| compound | space group | theory | result | experiment |
|---|---|---|---|---|
| NNi4Zn | C2/c | r2SCAN meta-GGA | resistivity × MFP, worst axis 20.3 ×10⁻¹⁶ Ω m² | - |
| Pu2Pt3Si5 | Ibam | r2SCAN meta-GGA | first-neighbor distance r(Pt–Si) 2.40 Å; first-neighbor distance r(Pu–Si) 3.00 Å | - |
| MnNi12Sb3 | P4/mmm | r2SCAN meta-GGA | Bader partial charge averaged over Mn sites 0.70 e; Bader partial charge averaged over Ni sites -0.14 e; Bader partial charge averaged over Sb sites 0.32 e | - |
| Ca2Ga6Y | P6/mmm | r2SCAN meta-GGA | unscreened Drude plasma frequency ħω_p 3.56 eV; lowest bulk plasmon energy 13.44 eV; plasmonic figure of merit −ε′/ε″ at 633 nm 0.04; αs (opaque sample) 51 %; visible light transmittance of a 10 nm film 34 %; width of the energy range where the principal components of Re ε differ in sign 0.00 eV | - |
| KNpVO6 | C2 | r2SCAN shifted to the HSE06 gap | RI at 589 nm (26° from the c axis) 1.71; index of refraction at 589 nm along a principal axis tilted 33° from a 1.90; RI at 589 nm (along b) 1.91 | - |
| Ba2O5Te2 | Pm | r2SCAN meta-GGA | heat of formation -2.02 eV atom⁻¹ | - |
| CaLi3Zn8 | P3m1 | r2SCAN meta-GGA | unscreened Drude plasma frequency ħω_p 4.33 eV; minimum Drude plasma frequency over polarization directions 4.15 eV; lowest bulk plasmon energy 11.85 eV; plasmonic figure of merit −ε′/ε″ at 633 nm 0.77; αs (opaque sample) 26 %; visible light transmittance of a 10 nm film 21 % | - |
| C5H5N2NaO4 | P-1 | r2SCAN+rVV10 | EFG Vzz (Na) 0.27 ×10²¹ V/m²; ηQ(Na) 0.93; size of the Na NMR quadrupolar coupling CQ 0.673 MHz; highest NQR transition frequency for Na 0.382 MHz | - |
| Pd6Sn4Y | P-6m2 | r2SCAN meta-GGA | cell volume per atom 19.1 A^3/atom | - |
| Ba3BiCl3O3 | Pnma | r2SCAN+rVV10 | theoretical band gap Eg 4.30 eV | - |
| Mg5SrZn3 | Cmcm | r2SCAN meta-GGA | C_abs/V of a small sphere in water (400–700 nm) 15 μm²/μm³; C_abs/V of a small sphere in water (700–1350 nm) 3.5 μm²/μm³ | - |
| Ag2Zn5 | R-3m | r2SCAN meta-GGA | interband imaginary permittivity ε″ at 0.5 eV 15; interband imaginary permittivity ε″ at 0.75 eV 20; interband imaginary permittivity ε″ at 1 eV 28; interband imaginary permittivity ε″ at 1.25 eV 38; interband imaginary permittivity ε″ at 1.5 eV 36; interband imaginary permittivity ε″ at 2 eV 22 | - |
| KS2Sc | P63/mmc | r2SCAN meta-GGA | me* (∥ ab) 0.70 m_e; electron effective mass along c 1.1 m_e | - |
| CdInP2Rb | C2/m | r2SCAN+rVV10 shifted to the HSE06 gap | RI at 589 nm (4° from the c axis) 3.06; RI at 589 nm (along b) 3.07; index of refraction at 589 nm approximately perpendicular to the bc-plane 3.44 | - |
| double perovskite Ba2InNbO6 | - | r2SCAN meta-GGA | EFG Vzz (Ba) 0.00 ×10²¹ V/m²; EFG Vzz (In) 0.00 ×10²¹ V/m²; EFG Vzz (Nb) 0.00 ×10²¹ V/m²; EFG Vzz (O) 3.42 ×10²¹ V/m²; ηQ(O) 0.00; size of the O NMR quadrupolar coupling CQ 2.12 MHz | - |
| Al40Ba21 | P31m | r2SCAN meta-GGA | cell volume per atom 27.6 A^3/atom | volume 27.28 Å³/atom (293 K, diffraction) |